compound & symmetry & case & functional & remark & result & expt. \\
\hline
tetragonal caesium tetrachloropalladate(II) & P4/mmm & V_Cl⁰, supercell size: 28 atoms & DFT-PBE & - & calculated widest gap near the Fermi level 1.601 eV; calculated gap between filled and empty levels 0.613 eV & - \\
CaZn2P2 & P-1 & neutral P vacancy, under +1.5% of biaxial strain in the (10-10) plane, 30-atom cell & DFT-PBEsol & - & calculated widest gap near the Fermi level 0.550 eV; calculated gap between filled and empty levels 0.000 eV & - \\
Ge3Si3N8 & R3 & neutral Si vacancy, 28-atom cell & DFT-PBE & - & calculated widest gap near the Fermi level 1.922 eV; calculated gap between filled and empty levels 0.025 eV & - \\
InGaSSe & P3m1 & Br substituting for S (next to 3 In), 1 in 8 & revPBE+D3(BJ) & doubtful & calculated widest gap near the Fermi level 0.637 eV & - \\
RbYS2 & R-3m & neutral Rb vacancy, 28-atom cell & DFT-PBE & - & calculated widest gap near the Fermi level 2.510 eV; calculated gap between filled and empty levels 0.000 eV & RbYS2 (R-3m): band gap 4.04 eV (doped, band edge in photoluminescence excitation) \\
monoclinic sodium ferrite & C2/m & Ca_Na, on 1 of 8 sublattice sites & LDA+U & - & calculated widest gap near the Fermi level 0.930 eV; calculated gap between filled and empty levels 0.070 eV & - \\
triclinic ordered Si0.5Ge0.5 & P1 & As_Ge (site 6 of 6), on 1 of 24 sublattice sites & DFT (LDA) & - & calculated widest gap near the Fermi level 0.433 eV; calculated gap between filled and empty levels 0.000 eV & Si0.5Ge0.5 (alloy, amorphous): optical gap 1.43 eV (film, hydrogenated a-Si,Ge:H, about 50 at.% Ge, magnetron sputtered, Tauc plot) \\
wurtzite indium monophosphide & - & - & DFT-HSE06 & - & calculated widest gap near the Fermi level 1.805 eV; calculated gap between filled and empty levels 1.805 eV & InP (P63mc): band gap 1.42 eV (nanostructure, 300 K, photoluminescence) \\
monoclinic Al2B3N4P & Cm & V_N⁰ (next to 2 B), supercell size: 30 atoms & DFT-HSE06 & doubtful & calculated widest gap near the Fermi level 0.936 eV; net spin moment of the cell 0.250 μB; largest spin moment on one atom 0.031 μB & - \\
orthorhombic Li2PbHfSe4 & Pmm2 & Bi_Pb, on 1 of 4 sublattice sites & DFT-PBE & - & calculated widest gap near the Fermi level 0.631 eV; calculated gap between filled and empty levels 0.000 eV & - \\
rhombohedral InGaO3 & R3c & - & DFT-PBEsol & - & calculated widest gap near the Fermi level 1.746 eV; calculated gap between filled and empty levels 1.746 eV & InGaO3 (β-Ga2O3 type, C2/m): band gap 3.3 eV (approximate) \\
triclinic In4AsPO10 & P1 & - & HSEsol & - & calculated widest gap near the Fermi level 2.688 eV; calculated gap between filled and empty levels 2.688 eV & - \\
monoclinic LuScSi2O7 & C2 & F_O (site 3 of 4), on 1 of 21 sublattice sites & RPBE & - & calculated widest gap near the Fermi level 4.655 eV; calculated gap between filled and empty levels 0.000 eV & - \\
orthorhombic Ga5AlP6 & C222 & C_P (next to 4 Ga), on 1 of 12 sublattice sites & DFT-PBEsol & - & calculated widest gap near the Fermi level 1.276 eV; calculated gap between filled and empty levels 0.000 eV & - \\
BaSrPI & R3m & neutral Ba vacancy, 28-atom cell & HSEsol & - & calculated widest gap near the Fermi level 1.274 eV; calculated gap between filled and empty levels 0.708 eV; net spin moment of the cell 2 μB; largest spin moment on one atom 0.228 μB & - \\
rhombohedral ordered Cd0.25Zn0.75S0.25Se0.75 & R3m & Li_i⁰, supercell size: 32 atoms & PBE+D4 & - & calculated widest gap near the Fermi level 1.371 eV; calculated gap between filled and empty levels 0.000 eV & - \\